Computed values

We ran hybrid DFT (HSE06) on Cd$_5$S$_3$SeTe (space group Imm2) and found that its lowest zone-center optical phonon frequency (negative if imaginary) is 32.69 1/cm.
We ran hybrid DFT (HSE06) on AlBiGaP (space group Cc) and found that its V/N is 25.4 Å³ per atom.
We ran DFT-PBEsol on Cr$_2$F$_2$OS$_2$Sr$_2$ (space group I4/mmm) (under an applied pressure of 12 GPa) and found that its V/N is 13.2 Å³ per atom.
When Ra2TlTaO6 (space group Fm-3m) is calculated with LAK (remark: doubtful), the directionally averaged hole effective mass (harmonic mean) is 1.869 m₀.
When NbPdSi (space group I4mm) is calculated with hybrid DFT (HSE06), the calculated E$_{gap}$ is 0.00 eV.
We ran WC on Br$_6$CsIn$_2$Y (space group R3) (remark: without LO-TO splitting) and found that its top zone-centre optical mode is 184 1/cm.
When As$_2$Ga$_4$InSb$_3$ (space group R3m) (uniaxially strained by +0.75% along [0001]) is calculated with r2SCAN+SOC, the D(E) averaged from about 0.2 eV below to about 0.2 eV above E$_F$ is 0.015 states/eV per atom.
When F$_3$KLi$_2$ (space group I4/mmm) is calculated with MS1, the effective mass of electrons is 0.63 m₀.
We ran hybrid DFT (HSE06) on hexagonal molybdenum monophosphide (shear strain of +1.2% between the [11$\bar{2}$0] and [0001] directions) and found that its calculated E$_{gap}$ is 0.00 eV. In experiments on unstrained MoP (P-6m2), the band gap is 0 eV (a metal, no gap).
We ran optB88-vdW on N$_2$ScZr (space group P4/mmm) (uniaxially strained by -1.5% along [110]) (remark: without LO-TO splitting) and found that its top zone-centre optical mode is 535 1/cm.
When TaV2Ru (space group F-43m) is calculated with PET-OMat-S (machine-learned potential), the polycrystalline longitudinal sound velocity is 5.412 km/s, the transverse sound velocity v$_t$ of the polycrystalline aggregate is 2.671 km/s and the Debye temperature from elastic wave velocities is 365.1 K.
When rhombohedral aluminium carbide (shear strain of +1.12% between the [1$\bar{1}$00] and [0001] directions) is calculated with DFT (LDA), the total energy per atom referenced to zero strain is 0.482 meV per atom and the shearing stress is 1.230 GPa.